First-principles data

We ran PBEsol on CdO (F-43m, no. 216) (+1.5% biaxial strain in the (001) plane) and found that its mass density is 6.519 g/cm³, its mean distance to the closest neighbouring atom is 2.199 Å, its smallest first-neighbour distance of oxygen is 2.199 Å, its longest O bond length in the first coordination shell is 2.199 Å and its (001) out-of-plane strain is -2.743 %. In the lab, unstrained CdO (Fm-3m) shows a density of 8.15 g/cm³ (293 K, crystalline). When NaPt3Al (P6/mmm, no. 191) is calculated with PBE, the formation energy from the elements is -0.55 eV/atom. When SnSi6C7 (R3m, no. 160) is calculated with PET-OMat-S (machine-learned potential), the volume is 11.3 Å³/atom. When Cd2Sb2O7 (Fd-3m) (-3% biaxial strain in the (001) plane) is calculated with PBE (remark: doubtful), the E(ε) − E(0) is 22.04 meV per atom. We ran PBE on La2CuTiO6 (P4/mmm) (at 6 GPa) and found that its DOS within ~0.2 eV of EF is 0.166 states/eV per atom. We ran CHGNet 0.3.0 (machine-learned potential) on Cd3Hg2Zn2Te7 (R3m) (+2.25% biaxial strain in the (0001) plane) and found that its E(ε) − E(0) is 1.652 meV per atom and its mean biaxial stress (tension positive) is 0.397 GPa. When YLuTa2O8 (P2, no. 3) (+3% uniaxial strain along [100]) is calculated with PBE, the cell length a is 5.253 Å, the b lattice parameter is 5.475 Å, the cell length c is 5.254 Å, the mass density is 8.338 g/cm³, the mean distance to the closest neighbouring atom is 1.994 Å and the smallest first-neighbour distance of oxygen is 1.894 Å. When Ag2TaNbO6 (R-3) (on the lattice of Na2TaNbO6) is calculated with PBEsol (remark: without LO-TO splitting), the maximum zone-center phonon frequency (no LO-TO splitting) is 892 cm^-1. When ordered AlP0.5As0.5 (Cm, no. 8) (-1.6% biaxial strain in the (001) plane) is calculated with PET-OMat-S (machine-learned potential), the E(ε) − E(0) is 5.940 meV per atom and the mean biaxial stress (tension positive) is -2.774 GPa. When BaSnO2 (P4mm, no. 99) is calculated with optB88-vdW (remark: without LO-TO splitting), the maximum zone-center phonon frequency (no LO-TO splitting) is 297 cm^-1. When cubic SrZrO3 (Pm-3m) (at 7.5 GPa) is calculated with PBE, the volume is 13.9 Å³/atom. As measured, SrZrO3 (Pnma) at ambient pressure has a volume of 13.79 Å³/atom (diffraction). We ran PBE on Gd2O2Te (I4/mmm, no. 139) and found that its net magnetization is 2.80 μ_B/atom.